Calculated properties

cubic MoCaO3
functional: PET-OMat-S (machine-learned potential)
minimum optical phonon frequency ω_min at the Γ point (imaginary modes negative): -114.6 cm⁻¹

B2PN (P-4m2), -1.6% equibiaxial strain in (001)
functional: r²SCAN
minimum optical phonon frequency ω_min at the Γ point (imaginary modes negative): 431.8 cm⁻¹

AlIn5Li6 (P3m1)
functional: SevenNet-0 (machine-learned potential)
minimum optical phonon frequency ω_min at the Γ point (imaginary modes negative): 22.99 cm⁻¹

CdHgSSe (R3m), +0.8% uniaxial strain along [0001]
functional: Stillinger-Weber (force field)
minimum optical phonon frequency ω_min at the Γ point (imaginary modes negative): 64.63 cm⁻¹

Li4GeCS6 (Cm)
functional: PET-MAD-S 1.6 (machine-learned potential)
minimum optical phonon frequency ω_min at the Γ point (imaginary modes negative): 62.00 cm⁻¹

AlTaO4 (I-4m2), -3% biaxial strain in the (001) plane
functional: PBE
minimum optical phonon frequency ω_min at the Γ point (imaginary modes negative): 164.6 cm⁻¹
relative permittivity ε_r (electronic contribution, averaged over directions): 4.415
n_∞ (orientational average): 2.101
double refraction (n_e − n_o): 0.031

ScGaO3 (R-3c), with the lattice vectors of InScO3
functional: MACE-MPA-0 (machine-learned potential)
minimum optical phonon frequency ω_min at the Γ point (imaginary modes negative): -25.98 cm⁻¹

tetrataenite (NiFe)
functional: MACE-MPA-0 (machine-learned potential)
minimum optical phonon frequency ω_min at the Γ point (imaginary modes negative): 167.7 cm⁻¹

Al4YN5 (C2/m)
functional: PBEsol
minimum optical phonon frequency ω_min at the Γ point (imaginary modes negative): 180.1 cm⁻¹
relative permittivity ε_r (electronic contribution, averaged over directions): 6.497
n_∞ (orientational average): 2.549

argutite (GeO2), at 5 gigapascals
functional: PBEsol
minimum optical phonon frequency ω_min at the Γ point (imaginary modes negative): 142.3 cm⁻¹
relative permittivity ε_r (electronic contribution, averaged over directions): 4.300
n_∞ (orientational average): 2.074
experiment: GeO2 (P42/mnm) at ambient pressure: electronic permittivity = 4.1 (in the basal plane); GeO2 (tetragonal, rutile, P42/mnm) at ambient pressure: refractive index = 2.05

GaAl3N4 (Pm-3m)
functional: revPBE
minimum optical phonon frequency ω_min at the Γ point (imaginary modes negative): 216.4 cm⁻¹

GeSi9 (Imm2)
functional: Tersoff (force field)
minimum optical phonon frequency ω_min at the Γ point (imaginary modes negative): 113.9 cm⁻¹

Ge2Sc2SeTe4 (Cm)
functional: MACE-MPA-0 (machine-learned potential)
minimum optical phonon frequency ω_min at the Γ point (imaginary modes negative): -64.00 cm⁻¹

zinc blende SiGe, +1.2% equibiaxial strain in (110)
functional: PBE+rVV10L
minimum optical phonon frequency ω_min at the Γ point (imaginary modes negative): 390.7 cm⁻¹

RhLi (P-6m2), -3% equibiaxial strain in (0001)
functional: PBEsol
minimum optical phonon frequency ω_min at the Γ point (imaginary modes negative): 178.4 cm⁻¹

B5AlP4As2 (Cm)
functional: MACE-MPA-0 (machine-learned potential)
minimum optical phonon frequency ω_min at the Γ point (imaginary modes negative): 129.8 cm⁻¹